Simulation summary

r2SCAN gives a germanium dopant on an antimony site (5-fold site) in orthorhombic Ca2InRh4Sb3 (C222, No. 21) (1 in 9) a lattice constant a of 6.149 Å, a lattice constant b of 6.147 Å, a lattice constant c of 10.97 Å, a mean distance from the doped site to its 5 nearest neighbours of 2.480 Å and a change in volume per atom of -1.328 %.
r2SCAN predicts that Ag substituting for Cu in Ba2IrCu (R3m) (1 in 7) has a lattice constant a of 4.425 Å, a lattice constant c of 25.39 Å, a mean distance from the doped site to its 3 nearest neighbours of 2.721 Å and a change in volume per atom of 1.550 %.
r2SCAN gives a silicon dopant on a carbon site in tetragonal CLaRu2Zn2 (P4/mmm, No. 123) (1 in 4) a lattice constant a of 4.207 Å, a lattice constant c of 5.634 Å, a mean distance from the doped site to its 4 nearest neighbours of 2.290 Å and a change in volume per atom of 4.908 %.
r2SCAN predicts that BaAuIn2Si (I4mm) has a lattice constant a of 4.661 Å, a lattice constant c of 11.62 Å, a density of 7.789 g/cm³, a mean distance to the nearest neighbour of 2.818 Å and a shortest distance between two atoms of 2.467 Å.
PBEsol gives tetragonal Cu2Ge2U (I4/mmm, No. 139) a lattice constant a of 3.970 Å and a lattice constant c of 10.29 Å. In the lab, it shows a = 4.063, c = 10.229 Å (polycrystal, X-ray powder diffraction).
r2SCAN predicts that a niobium dopant on a titanium site in hexagonal In3Rh2Ti3 (P-62m, No. 189) (1 in 9) has a lattice constant a of 7.308 Å, a lattice constant c of 3.051 Å, a mean distance from the doped site to its 12 nearest neighbours of 2.922 Å and a change in volume per atom of 0.367 %.
r2SCAN gives tetragonal Nb3Si2 (P4/mbm, No. 127) a lattice constant a of 6.724 Å, a lattice constant c of 3.506 Å, a density of 7.015 g/cm³, a mean distance to the nearest neighbour of 2.536 Å and a mean distance from Nb to its 4 nearest neighbours of 2.642 Å.
r2SCAN gives orthorhombic BiLi3O4 (Fmmm, No. 69) a lattice constant a of 6.109 Å, a lattice constant b of 6.111 Å, a lattice constant c of 8.474 Å, a density of 6.169 g/cm³, a mean distance to the nearest neighbour of 2.083 Å and a mean distance from Li to its 6 nearest neighbours of 2.160 Å.
r2SCAN predicts that orthorhombic Ag2GeO3 (Cmc21, No. 36) has a lattice constant a of 9.830 Å, a lattice constant b of 6.787 Å, a lattice constant c of 5.142 Å, a density of 6.513 g/cm³, a mean distance to the nearest neighbour of 1.926 Å and a shortest distance between two atoms of 1.736 Å.
r2SCAN predicts that a molybdenum dopant on a tantalum site in A15 AuTa3 (1 in 24) has a lattice constant a of 5.202 Å, a mean distance from the doped site to its 14 nearest neighbours of 3.007 Å and a change in volume per atom of -0.432 %.
r2SCAN predicts that Zn substituting for Ga in Ca2GaAl2 (C2/m) (1 in 6) has a lattice constant a of 10.96 Å, a lattice constant b of 4.466 Å, a lattice constant c of 11.11 Å, a mean distance from the doped site to its 4 nearest neighbours of 2.665 Å and a change in volume per atom of -0.066 %.
r2SCAN predicts that V substituting for Mo in TiMo2AlC2 (P63/mmc) (25% V) has a lattice constant a of 2.978 Å, a lattice constant c of 18.58 Å, a mean distance from the doped site to its 3 nearest neighbours of 2.023 Å and a change in volume per atom of -1.524 %.
r2SCAN gives rhombohedral Al3Cu4 (R-3, No. 148) a lattice constant a of 10.97 Å and a lattice constant c of 5.081 Å.
r2SCAN predicts that tetragonal Ag2LaPd5 (I4/mmm, No. 139) has a lattice constant a of 4.217 Å, a lattice constant c of 15.58 Å, a density of 10.63 g/cm³, a mean distance to the nearest neighbour of 2.830 Å and a shortest distance between two atoms of 2.795 Å.
r2SCAN gives a mercury dopant on an aluminum site in hexagonal AlCu6Mg (P-6m2, No. 187) (1 in 6) a lattice constant a of 5.228 Å, a lattice constant c of 4.258 Å, a mean distance from the doped site to its 12 nearest neighbours of 2.689 Å and a change in volume per atom of 1.255 %.
r2SCAN predicts that a silicon dopant on a carbon site (next to 1 Al) in tetragonal Al3C4Y5 (P4/mbm, No. 127) (1 in 16) has a lattice constant a of 11.00 Å, a lattice constant c of 3.538 Å, a mean distance from the doped site to its nearest neighbour of 2.360 Å and a change in volume per atom of 2.378 %.
r2SCAN predicts that a lutetium dopant on an yttrium site in tetragonal Co2Ga2Y (I4/mmm, No. 139) (1 in 5) has a lattice constant a of 4.031 Å, a lattice constant c of 9.708 Å, a mean distance from the doped site to its 16 nearest neighbours of 3.135 Å and a change in volume per atom of -0.639 %.
HSE06 predicts that an antimony dopant on an indium site in chalcopyrite AgInTe2 (1 in 10) has a lattice constant a of 6.545 Å, a lattice constant c of 12.91 Å, a mean distance from the doped site to its 4 nearest neighbours of 2.967 Å and a change in volume per atom of 0.995 %.
r2SCAN predicts that a manganese dopant on a vanadium site (site 3 of 3) in rhombohedral C3N4Ti4V3 (R3m, No. 160) (11.1% Mn) (remark: doubtful) has a lattice constant a of 3.001 Å, a lattice constant c of 51.15 Å, a mean distance from the doped site to its 6 nearest neighbours of 2.094 Å and a change in volume per atom of 1.722 %.
PBEsol predicts that an arsenic dopant on an oxygen site in R-phase BiFeO3 (1 in 18) has a lattice constant a of 5.597 Å, a lattice constant c of 14.13 Å, a mean distance from the doped site to its 4 nearest neighbours of 2.616 Å and a change in volume per atom of 5.098 %.
HSE06 predicts that monoclinic AsCsH (C2/m, No. 12) has a lattice constant a of 12.37 Å, a lattice constant b of 5.678 Å, a lattice constant c of 5.217 Å, a density of 3.785 g/cm³, a mean distance to the nearest neighbour of 2.059 Å and a β of the conventional cell of 89.25 °.
PBEsol predicts that monoclinic Ge6S3Se2Te (Cm, No. 8) has a lattice constant a of 12.85 Å, a lattice constant b of 3.874 Å and a lattice constant c of 11.26 Å.
r2SCAN gives a sulfur dopant on an oxygen site (next to 4 Ga) in cubic CuGa5O8 (F-43m, No. 216) (1 in 16) a lattice constant a of 8.439 Å, a mean distance from the doped site to its 4 nearest neighbours of 2.308 Å and a change in volume per atom of 4.077 %.
r2SCAN gives a palladium dopant on an arsenic site in cubic AsCu3S4 (P-43m, No. 215) (1 in 4) a lattice constant a of 5.254 Å, a mean distance from the doped site to its 4 nearest neighbours of 2.333 Å and a change in volume per atom of -0.310 %.
r2SCAN gives a hafnium dopant on a zirconium site (site 1 of 2) in monoclinic GaIr2NiZn2Zr3 (Cm, No. 8) (1 in 9) a lattice constant a of 7.125 Å, a lattice constant b of 12.40 Å, a lattice constant c of 3.363 Å, a mean distance from the doped site to its 13 nearest neighbours of 2.963 Å and a change in volume per atom of -0.228 %.
r2SCAN gives Ge substituting for Al (13-fold site) in Rh2CuAl8 (C2/m) (1 in 24) a lattice constant a of 6.933 Å, a lattice constant b of 13.64 Å, a lattice constant c of 4.708 Å, a mean distance from the doped site to its 13 nearest neighbours of 2.862 Å and a change in volume per atom of 0.211 %.
PBEsol predicts that Sn substituting for Ge (site 1 of 2) in UCo2Ge2 (Cmmm) (1 in 12) has a lattice constant a of 5.688 Å, a lattice constant b of 5.669 Å, a lattice constant c of 9.565 Å, a mean distance from the doped site to its 5 nearest neighbours of 2.491 Å and a change in volume per atom of 1.868 %.
r2SCAN gives Sn substituting for As in Sc3As2Se (C2/m) (1 in 10) a lattice constant a of 6.730 Å, a lattice constant b of 11.68 Å, a lattice constant c of 3.889 Å, a mean distance from the doped site to its 6 nearest neighbours of 2.823 Å and a change in volume per atom of 1.671 %.
HSE06 gives La substituting for Y in Y3BiO6 (R-3) (1 in 12) a lattice constant a of 9.708 Å, a lattice constant c of 11.50 Å, a mean distance from the doped site to its 6 nearest neighbours of 2.419 Å and a change in volume per atom of 1.133 %.
HSE06 gives keatite (SiO2) (P43212) a lattice constant a of 7.497 Å and a lattice constant c of 9.093 Å. As measured, SiO2 (P43212) has a = 7.456, c = 8.604 Å (keatite, tetragonal).
r2SCAN predicts that tetragonal Ta3W (P4/mmm, No. 123) has a lattice constant a of 4.616 Å and a lattice constant c of 3.265 Å.
r2SCAN predicts that tetragonal Cl5Fr2MoO (I4mm, No. 107) has a lattice constant a of 7.353 Å and a lattice constant c of 10.59 Å.